compound & symmetry & case & method & remark & result & experiment \\
\hline
LBO (LiB$_3$O$_5$) & - & - & rVV10 & - & volume 9.0 Å³ per atom & volume 8.98 Å³/atom (173 K, diffraction) \\
α-Co$_2$Si & - & - & MS2 & - & lattice constant a 4.820 Å; lattice constant b 3.693 Å; lattice constant c 7.024 Å & a = 4.906, b = 3.729, c = 7.09 Å (powder, Guinier X-ray diffraction, on the paper's own axes) \\
cubic KTaO$_3$ & - & - & vdW-DF-cx & - & formation energy -2.80 eV per atom & formation enthalpy -2.919 eV/atom (perovskite, powder, calorimetry) \\
BiCu$_3$O$_2$(SeO$_3$)$_2$Cl & Pmmn & - & DFT (r2SCAN) & - & lattice constant a 6.323 Å; lattice constant b 9.664 Å; lattice constant c 7.272 Å & a = 6.354, b = 9.63, c = 7.22 Å (diffraction, on the paper's own axes) \\
BaSn5 & P6/mmm & - & AM05 & - & lattice constant a 5.349 Å; lattice constant c 7.046 Å & a = 5.368, c = 7.097 Å (hexagonal, AlB2-derived variant, 300 K, powder x-ray diffraction with Si internal standard) \\
CeRhAs & Pnma & - & B3LYP & - & volume 22.4 Å³ per atom & volume 19.92 Å³/atom (diffraction) \\
ferruccite (NaBF$_4$) & - & - & PBE0 & - & computed least direct gap 11.26 eV & - \\
tetragonal BaTiO$_3$ & - & - & vdW-DF2 & - & volume 14.2 Å³ per atom & volume 12.85 Å³/atom (diffraction) \\
RbSc(SeO$_3$)$_2$ & P6$_3$mc & - & r2SCAN+D4 & - & volume 16.4 Å³ per atom & volume 16.57 Å³/atom (298 K, diffraction) \\
zincochromite (ZnCr$_2$O$_4$) & - & - & BLYP & - & formation energy -2.01 eV per atom & formation enthalpy -1539 kJ/mol (third-law analysis of published high-temperature equilibria) \\
Na3Li(SO4)2·6H2O & R3c & - & rev-vdW-DF2 & - & volume 9.7 Å³ per atom & - \\
hcp Tc & P6$_3$/mmc & - & vdW-DF3-opt2 & - & elastic constant C33 572 GPa; elastic constant C44 133 GPa; elastic constant C66 136 GPa & - \\
monoclinic ZnAs$_2$ & - & - & BLYP & - & lattice constant a 9.589 Å; lattice constant b 7.959 Å; lattice constant c 8.319 Å; cell angle β 102.55 degrees & a = 9.287, b = 7.691, c = 8.01 Å (X-ray diffraction, on the paper's own axes) \\
KSb & P21/c & on the r2SCAN+rVV10 structure & G0W0@r2SCAN, plus r2SCAN's shift by spin-orbit coupling & - & computed least direct gap 1.55 eV & band gap 0.9 eV \\
perovskite BaZrS$_3$ & Pnma & r2SCAN-D4 optimized structure & DFT (r2SCAN) & - & electronic permittivity 8.25 & - \\
UO2 & Fm-3m & - & vdW-DF2 & in its own antiferromagnetic order & net magnetic moment 0.00 μB per atom & - \\
β-pyrochlore RbOs$_2$O$_6$ & - & - & revTPSS & - & longitudinal speed of sound 5.89 km/s; transverse speed of sound 3.44 km/s; Debye temperature 463 K & Debye temperature 230 K (beta-pyrochlore, powder, 1 K, calorimetric, specific heat) \\
green phase BaYb$_2$CuO$_5$ & - & - & DFT (PBEsol) & - & volume 13.0 Å³ per atom & volume 13.28 Å³/atom (diffraction) \\
Rb2CuCl4 & Cmce & - & r2SCAN+rVV10 & - & isotropic shear modulus 9.11 GPa; isotropic Young's modulus 23.9 GPa; isotropic Poisson's ratio 0.313; elastic constant C11 50.7 GPa; elastic constant C12 13.7 GPa; elastic constant C13 13.7 GPa & - \\
MoI$_2$ & Cmce & - & B3LYP & it relaxed far from the starting structure & volume 44.4 Å³ per atom & volume 34.64 Å³/atom (diffraction) \\
rock-salt ThC & Fm-3m & - & r2SCAN+rVV10 & - & volume 19.1 Å³ per atom & - \\
LiCrGe2O6 & P21/c & - & PBE+U & - & lattice constant a 9.648 Å; lattice constant b 8.843 Å; lattice constant c 5.431 Å; cell angle β 102.93 degrees & a = 9.792, b = 8.715, c = 5.335 Å (monoclinic pyroxene, low-temperature, 2 K, neutron powder diffraction, on the paper's own axes) \\
Bi2I4O13 & P212121 & - & LAK & - & computed least direct gap 3.89 eV & - \\
zinc-blende CdS & F-43m & - & hybrid DFT (HSE06) & - & volume 25.5 Å³ per atom & volume 24.81 Å³/atom (diffraction) \\